Calculated properties

When the (001) surface of MnGeO3 [C2/c] (5.2 Å film) is calculated with LDA (remark: not the ground state), the magnetization M is 1.0 μB/atom.
When the monoclinic NbPd(100) surface [C2/m, monoclinic] (film 18.1 angstroms in thickness) is calculated with r²SCAN+SOC, the DOS within ~0.2 eV of EF is 0.814 states/eV per atom.
We ran PBEsol+DMFT on Sr2Ti2O5 [P4/mmm] and found that its maximum dynamically screened moment of a d shell in the paramagnetic state is 0.176 μ_B and its largest instantaneous d-shell magnetic moment is 1.316 μ_B.
We ran HISS on the monoclinic La₃In₂Ga₂(010) surface [C2/m, monoclinic] (film 10.4 angstroms in thickness) and found that its work function φ is 3.1 eV.
We ran PBEsol on Sc6MoAs2 [P-62m] (remark: without LO-TO splitting) and found that its ω_max(Γ) is 291 cm^-1.
When Ca3Pd4Al4 [I-42m] is calculated with r²SCAN, the cell length a is 7.716 Å and the unit-cell parameter c is 7.715 Å.
When a neutral Zr vacancy (4-fold site) in monoclinic LaZr₂NbO₈ [C2, monoclinic] (calculated in a cell of 24 atoms) is calculated with r²SCAN, the total magnetic moment per cell is 4 μ_B and the maximum spin magnetic moment on a single atom is 0.587 μ_B.
We ran PBEsol+DMFT on Fe replacing Co in tetragonal CaCo₂SiP [I4mm, tetragonal] (site fraction 1/10) and found that its maximum dynamically screened moment of a d shell in the paramagnetic state is 0.240 μ_B and its largest instantaneous d-shell magnetic moment is 1.678 μ_B.
We ran HSE06 on Hg5S3Se2 [C2] and found that its computed energy band gap is 0.2 eV.
We ran r²SCAN on a neutral Zr vacancy in cubic ZrCoNiZn [F4̄3m, cubic] (calculated in a cell of 32 atoms) and found that its DOS within ~0.4 eV of EF is 0.694 states/eV per atom.
We ran HSE06 on the orthorhombic BaRu₂O₆(010) surface [Pbam, orthorhombic] (film 10.1 angstroms in thickness) (remark: doubtful: it includes the strain energy of another functional's geometry) and found that its specific surface energy is 0.9 J m⁻².
When tetragonal ordered Cs₀.₂Rb₀.₈Br [I4/mmm, tetragonal] is calculated with HSE06, the computed lowest direct bandgap is 5.353 eV.
When the tetragonal K₂CdGeSe₄(100) surface [I4̄2m, tetragonal] (film 7.9 angstroms in thickness) is calculated with r²SCAN, the EA is 3.4 eV.
When a neutral Zr vacancy (site 3 of 3) in orthorhombic ordered Hf₀.₂₅Zr₀.₇₅ [Pmm2, orthorhombic] (supercell of 32 atoms, under hafnium-rich conditions) is calculated with PBEsol, the formation enthalpy is 2.3 eV.
When Fe replacing Pt (next to 2 Ga, 8 Pt and 2 Ti) in tetragonal TiPt₆Ga [P4/mmm, tetragonal] (site fraction 1/24) is calculated with r²SCAN, the DOS within ~0.4 eV of EF is 0.422 states/eV per atom, the spin polarization P close to the Fermi level is -11.93 %, the total magnetic moment per cell is 4.023 μ_B and the maximum spin magnetic moment on a single atom is 3.208 μ_B.
We ran r²SCAN on triclinic K₂AuI₃Br₂ [P1̄, triclinic] and found that its ΔH_mix relative to K₂AuI₅ (C2/m) and K₂AuBr₅ (C2/m) is 0.273 meV atom⁻¹.
When a neutral Mo vacancy in Nb3Mo [Fm-3m] (32-atom cell, Mo-rich) is calculated with PET-MAD-S 1.6 (machine-learned potential), the formation enthalpy is 2.8 eV.
We ran r²SCAN on TaTi5 [P6/mmm] and found that its formation energy from the elements is 0.0 eV atom⁻¹.
When orthorhombic Sc₈AsPS₄ [Amm2, orthorhombic] is calculated with BEEF-vdW (remark: doubtful: it includes the strain energy of another functional's geometry), the formation energy from the elements is -1.5 eV atom⁻¹.
We ran PBEsol on N replacing O in trigonal BaTlO₆I [P312, trigonal] (site fraction 1/18) and found that its total magnetic moment per cell is 1 μ_B and its maximum spin magnetic moment on a single atom is 0.692 μ_B.
When Pd replacing Pt in cubic PtAg₃ [Pm3̄m, cubic] (site fraction 1/8) is calculated with v2-sregTM, the DOS within ~0.4 eV of EF is 0.317 states/eV per atom.
We ran r²SCAN on Ni replacing Au in hexagonal HfAuIn [P6̄m2, hexagonal] (site fraction 1/12) (remark: doubtful: the cells may differ in a second way, such as a distortion that only some of them made, so their differences needn't come from the stated change) and found that its energy of substitution is 0.3 eV.
We ran HSE06 on Co substituting for Ru (14-fold site) in NbRu2RhAl2 [P4mm] (1 in 8) and found that its DOS within ~0.4 eV of EF is 0.352 states/eV per atom.
When a neutral Li-on-Zn antisite defect in rhombohedral Li₄ZnN₂ [R3̄m, rhombohedral] (28-atom cell, μi = μi(pure element)) is calculated with MS1 (remark: doubtful: it includes the strain energy of another functional's geometry), the formation enthalpy is 1.3 eV.
When trigonal NiPt [P3m1, trigonal] is calculated with LDA, the DOS within ~0.2 eV of EF is 1.653 states/eV per atom, the spin polarization P close to the Fermi level is -58.90 % and the maximum spin magnetic moment on a single atom is 0.772 μ_B. Experiment gives Ni0.5Pt0.5 (alloy, Fm-3m) an ordered moment of 0.28 μB (for Ni, magnetic diffuse neutron scattering).
We ran HSE06 on a (112̄0)-cut slab of MgCuAs (ca. 8 Å thick, in the ordered crystal's own setting) and found that its computed lowest direct bandgap is 0.672 eV.
When a neutral Hg-on-Te antisite defect in tetragonal CdHg₂SeTe₂ [I4̄m2, tetragonal] (30-atom cell, μi = μi(pure element)) is calculated with MACE-MPA-0 (machine-learned potential), the formation enthalpy is 1.6 eV.
When the monoclinic Ag₂HgGeS₃Se(010) surface [Cm, monoclinic] (film 15.9 angstroms in thickness) is calculated with PBEsol, the EA is 5.2 eV.
We ran PBEsol on orthorhombic TaMoO₄ [Cmmm, orthorhombic] and found that its lowest zone-center optical phonon frequency (negative if imaginary) is 126.8 cm^-1.
When the tetragonal V₂MoO₆(100) surface [P4₂/mnm, tetragonal] (film 9.3 angstroms in thickness) is calculated with r²SCAN, the DOS within ~0.2 eV of EF is 0.284 states/eV per atom, the spin polarization P close to the Fermi level is 86.06 % and the maximum spin magnetic moment on a single atom is 1.413 μ_B.
We ran rVV10 on Cl replacing F in triclinic PtS₄F [P1̄, triclinic] (site fraction 1/4) and found that its computed largest energy gap near the Fermi level is 1.572 eV and its computed HOMO-LUMO gap is 1.572 eV.
When the monoclinic SrRuSi₂(100) surface [P2₁/m, monoclinic] (film 9.0 angstroms in thickness) is calculated with r²SCAN, the DOS within ~0.2 eV of EF is 0.382 states/eV per atom.